DFT results

DFT (r2SCAN) gives tetragonal TiZnCu2S4 in I-42m, no. 121 a theoretical band gap Eg of 0.77 eV.
r2SCAN+rVV10 gives PuSbTe in P4/nmm a theoretical band gap Eg of 0.00 eV.
DD-r2SCANH with spin-orbit coupling gives orthorhombic ZnCsPO4 in Pna21, no. 33 a theoretical band gap Eg of 8.29 eV.
an optimally tuned hybrid with spin-orbit coupling predicts that orthorhombic NbRhO4 in Cmm2, no. 35 has a theoretical band gap Eg of 1.61 eV.
r2SCAN+rVV10 predicts that monoclinic USr3O6 in P21/c, no. 14 has a theoretical band gap Eg of 2.48 eV.
DFT (r2SCAN) gives orthorhombic TlNa3Rb2O4 in Ibam, no. 72 a theoretical band gap Eg of 1.68 eV.
r2SCAN+rVV10 predicts that monoclinic SnCsAs in C2/m, no. 12 has a theoretical band gap Eg of 0.34 eV.
hybrid DFT (HSE06) gives trigonal CaI2 in P-3m1, no. 164 a theoretical band gap Eg of 4.54 eV. In experiments on CaI2 (P-3m1), the band gap is 6.0 eV.
HSEsol gives Al2TeS2 in Cc a theoretical band gap Eg of 2.31 eV.
DFT (r2SCAN) predicts that NiIr5P in P4/mmm has a theoretical band gap Eg of 0.00 eV.
r2SCANh gives chalcopyrite GaCuS2 in I-42d, no. 122 a theoretical band gap Eg of 2.03 eV. In the lab, GaCuS2 (I-42d) shows a band gap of 2.53 eV (with an exciton binding energy of 29 meV added, extrapolated to 0 K, by photoluminescence, on a single crystal).
hybrid DFT (HSE06) gives arsenopyrite-type RuSbS a theoretical band gap Eg of 1.54 eV.
hybrid DFT (HSE06) gives cubic NbScF6 in Fm-3m, no. 225 a theoretical band gap Eg of 1.85 eV.
DD-r2SCANH with spin-orbit coupling predicts that LaCuOS in P4/nmm has a theoretical band gap Eg of 3.06 eV. Experiment gives LaCuOS (P4/nmm) a band gap of 3.1 eV (298 K).
r2SCAN+rVV10 predicts that orthorhombic VHfF8 in Cccm, no. 66 has a theoretical band gap Eg of 1.52 eV.
DFT-PBE predicts that orthorhombic NiMgP in Pnma, no. 62 has a theoretical band gap Eg of 0.00 eV.
hybrid DFT (HSE06) predicts that double perovskite YBa2SbO6 has a theoretical band gap Eg of 5.73 eV.
DD-r2SCANH with spin-orbit coupling gives tetragonal BiCaCs in P4/nmm, no. 129 a theoretical band gap Eg of 1.70 eV.
hybrid DFT (HSE06) gives LiAg2PS4 in I-42m a theoretical band gap Eg of 2.77 eV.
r2SCAN+rVV10 gives WO3 in C2 a theoretical band gap Eg of 2.17 eV. In experiments on WO3 (γ, monoclinic I), the band gap is 2.6 eV (298 K).
DFT (r2SCAN) predicts that hexagonal CdAg2 in P-62m, no. 189 (no spin) has a theoretical band gap Eg of 0.00 eV.
hybrid DFT (HSE06) predicts that monoclinic Cu2SiS3 in Cc has a theoretical band gap Eg of 2.51 eV. In the lab, it shows a band gap of 2.56 eV (powder).
DFT (r2SCAN) gives SrCaSn in Pnma a theoretical band gap Eg of 0.59 eV.
DFT-PBE gives monoclinic Fe2SbF9 in C2, no. 5 a theoretical band gap Eg of 0.81 eV.